First-principles data

Measurements on InN (F-43m) find a highest zone-centre phonon of 457 cm⁻¹ (film, Raman scattering).
Q: What does optB88-vdW give for rock-salt InN (remark: without LO-TO splitting)?
A: The highest Γ-point phonon frequency is 264 cm^-1.

Task: estimate the PBEsol result for CaMgTe2 (R-3m).
Answer: static dielectric constant 15.9

Q: What does PBEsol give for Sn5S4Te (R-3m)?
A: The bulk modulus K is 58 GPa.

Q: What does GFN1-xTB (tight binding) give for Ga4As2PSb (I-4)?
A: The bulk modulus K is 60 GPa.

Experiment gives unstrained GaMnCo2 (L21 full Heusler (Cu2MnAl type), Fm-3m) a saturation moment per atom of 1.012 μB (magnetometry).
Task: estimate the WC result for Heusler GaMnCo2 (Fm-3m) (+4.5% axial strain in the [111] direction).
Answer: magnetization M 1.03 Bohr magnetons per atom

Task: estimate the SevenNet-l3i5 (machine-learned potential) result for In3Hg2Au3Te8 (P-4).
Answer: lowest ω_opt(Γ) (< 0 if imaginary) 14.37 cm^-1

Q: What does PET-OMAD-S (machine-learned potential) give for ZrZnAl2 (P4/mmm)?
A: The formation enthalpy is -0.48 eV per atom.

Task: estimate the MACE-MPA-0 (machine-learned potential) result for FeTi3 (Immm) (remark: without LO-TO splitting).
Answer: highest Γ-point phonon frequency 238 cm^-1